Benchmark for C7H15ClN2O4 (P1)

Volume
- calculated, rVV10: 8.258 Å³/atom
- calculated, r²SCAN+rVV10: 8.11 Å³/atom
- expt.: 8.63 Å³/atom (293 K, diffraction)